Simulation summary

According to HSE06@PBE, hexagonal tungsten disulphide in P6_3/mmc has a computed band gap of 1.33 eV. Experiment gives WS2 (P63/mmc) a band gap of 1.4 eV (bulk, indirect).
According to PBE0@PBE, WMoSe4 in P-6m2 (-2.25% uniaxial strain along [0001]) has a computed band gap of 1.72 eV. Experimentally, Mo0.5W0.5Se2 (monolayer, P63/mmc) has an optical gap of 1.65 eV (monolayer, 12 K, photoluminescence).
According to GW (G0W0@PBE), B3 magnesium selenide has a computed band gap of 4.14 eV. When MgSe (F-43m) is measured, the band gap is 4.05 eV (zinc blende, 300 K).
At the GGA-PBE level, rhombohedral intermetallic PdIr in R-3m (+2.4% isotropic strain within the (0001) plane) shows a computed band gap of 0.00 eV.
At the GGA-PBEsol level, orthorhombic ordered InP0.75As0.25 in Amm2 shows a computed band gap of 0.27 eV.
According to GGA-PBE, rhombohedral CdZn4SSe4 in R3m (+1.5% [0001] uniaxial strain) has a computed band gap of 0.65 eV.
According to HSE06@PBE, HfZrO4 in P-4m2 (+2% uniaxial strain along [001]) has a computed band gap of 6.33 eV.
At the GW (G0W0@PBE) level, cubic ordered AlSb0.25As0.75 in P-43m (+1.5% isotropic strain within the (001) plane) shows a computed band gap of 1.16 eV.
At the GGA-PBEsol level, monoclinic intermetallic Ru4Ir in Cm (+1.5% [010] uniaxial strain) shows a computed band gap of 0.00 eV.
At the r²SCAN+rVV10 level, monoclinic VSnS4 (vanadium tin sulfide) in P2/m shows a computed band gap of 0.00 eV.
According to HSE, monoclinic Hf2ZrTiO8 (hafnium zirconium titanium oxide) in P2/m (+1.5% [001] uniaxial strain) has a computed band gap of 3.90 eV.
According to GGA-PBEsol, CeTi2Si2Sb in P4mm has a computed band gap of 0.00 eV.
According to r²SCAN, trigonal Cs2PtC2 (cesium platinum carbide) in P-3m1 has a computed band gap of 1.33 eV.
At the GGA-PBE level, monoclinic ZnCdBi4O12 (zinc cadmium bismuth oxide) in Pm (-1.6% isotropic strain within the (100) plane) (remark: doubtful: the gap is so narrow that the bands may be crossed or inverted) shows a computed band gap of 0.08 eV.
According to GGA-PBEsol, rhombohedral TlVC2 (thallium vanadium carbide) in R3m has a computed band gap of 0.34 eV.
At the LDA level, orthorhombic intermetallic FeCoMnNi in Pmmm (in the FeCoPtNi lattice) shows a computed band gap of 0.00 eV.
At the SCAN level, rhombohedral In2GaAs2P5 in R3m shows a computed band gap of 0.00 eV.
According to GGA-PBEsol, CsPbClI2 in Pmmm (at 3 GPa) has a computed band gap of 2.06 eV.
At the GGA-PBEsol level, GeS in R3m (+1.5% biaxial strain in the (0001) plane) shows a computed band gap of 0.18 eV. In experiments on unstrained GeS (Pnma), the band gap is 1.6 eV.
At the HSE level, a free-standing 2D crystal of ordered Hf0.5Ti0.5Se3 shows a computed band gap of 0.15 eV.
According to GLLB-SC, a sheet of BiSbIBr5 (+1.5% biaxial strain in its plane) has a computed band gap of 3.99 eV.
According to HSE06@PBE, cubic zinc sulphate in F-43m (at p = 4.5 GPa) has a computed band gap of 6.70 eV.
At the r²SCAN level, cadmium chromium selenide spinel (-2% [111] uniaxial strain) shows a computed band gap of 0.64 eV. In experiments on unstrained CdCr2Se4 (spinel, Fd-3m), the optical gap is 1.32 eV (absorption edge).
At the MS2 level, a free-standing 2D crystal of ordered HfS0.5Se1.5 shows a computed band gap of 0.64 eV.
According to LDA, hexagonal Pd6Ge2Si in P-62m (+2.4% isotropic strain within the (0001) plane) has a computed band gap of 0.00 eV.
At the PBEsol+D3(BJ) level, hexagonal ordered In0.5Ga0.5Se in P-6m2 shows a computed band gap of 0.38 eV.
According to GGA-PBEsol, L10 MnNi in P4/mmm has a computed band gap of 0.00 eV. As measured, MnNi (L1_0, P4/mmm) has a band gap of 0 eV (a metal, no gap).
At the GW (G0W0@PBE) level, hexagonal ordered Si0.5Ge0.5 in P-6m2 (-0.8% isotropic strain within the (0001) plane) shows a computed band gap of 0.81 eV. In the lab, Si0.5Ge0.5 (alloy, amorphous) shows an optical gap of 1.45 eV (film, hydrogenated a-Si,Ge:H, about 50 at.% Ge, glow discharge, Tauc plot).
According to GGA-PBE, hexagonal manganese arsenide in P6_3/mmc (wurtzite starting geometry) (remark: not the ground state) has a computed band gap of 0.00 eV. In the lab, it shows a band gap of 0 eV (metallic, no gap).
According to AM05+SOC, tetragonal rutile stannic oxide (+1% isotropic strain within the (001) plane) has a computed band gap of 0.88 eV. Experiment gives unstrained SnO2 (P42/mnm) a band gap of 3.6 eV (bulk).
According to GGA-PBEsol, chalcopyrite zinc germanium arsenide (-1.5% isotropic strain within the (110) plane) has a computed band gap of 0.25 eV. Experiment gives unstrained ZnGeAs2 (chalcopyrite, I-42d) a band gap of 1.15 eV (300 K).
At the GGA-PBE level, a free-standing 2D crystal of ScInNb2S4Se4 shows a computed band gap of 0.00 eV.